Calculations on zircon-type LuPO4 (I41/amd) with DFT (r2SCAN) yield a density of 6.52 g/cm³, an energy above competing phases of -177 meV/atom and a cohesive energy of 6.44 eV/atom. In experiments on it, the density is 6.5 g/cm³ (single crystal, Ce-activated).

Calculations on wurtzite manganese monoxide with DFT (r2SCAN) yield a calculated band gap of 0.65 eV. Experimentally, MnO (Fm-3m) has a band gap of 3.7 eV.

With DD-RSH-CAM with spin-orbit coupling, we obtain for BaMg₃S₄ (Pm, monoclinic) a calculated band gap of 4.17 eV.

Calculations on TiFe3 (Fm-3m) with DFT (r2SCAN) yield an energy of formation of -0.12 eV per atom.

Calculations on Pd₂MnSn (Fm-3m, cubic) with DFT (r2SCAN) yield a net moment of 1.09 μB per atom. Experimentally, Pd2MnSn (Fm-3m) has a saturation moment per atom of 1.058 μB (saturation magnetisation).

Calculations on MgAlBO4 (Pnma) with r2SCAN+rVV10 yield an energy of formation of -3.08 eV per atom.

Calculations on Tl₄SrV₂O₈ (R-3m, rhombohedral) with G₀W₀@r2SCAN (with r2SCAN's spin-orbit coupling added) yield a calculated least direct gap by G0W0 with spin-orbit coupling of 3.95 eV and a calculated excess of the least direct gap over the band gap by G0W0 with spin-orbit coupling of 0.12 eV.

Calculations on CsAgS (Cmcm) with r2SCAN+rVV10 yield a volume of 32.0 Å³ per atom.

Calculations on K₃Nb₃MoO₁₂ (R3m, rhombohedral) with DFT (r2SCAN) yield a net moment of 0.00 μB per atom.

With r2SCAN+rVV10, we obtain for PbSnS₂ (R3m, rhombohedral) an energy of formation of -0.54 eV per atom.

Calculations on RbPtTl (P4/nmm, tetragonal) with DFT (r2SCAN) yield a logarithmic mean energy of the phonons that couple in r2SCAN of 4.4 meV and a product of λ and the phonons' mean square energy of 10 meV².

With DFT (r2SCAN), we obtain for Li4RhH4 (I4/m) a volume of 8.8 Å³ per atom. When Li4RhH4 (I4/m) is measured, the volume is 9.18 Å³/atom (diffraction).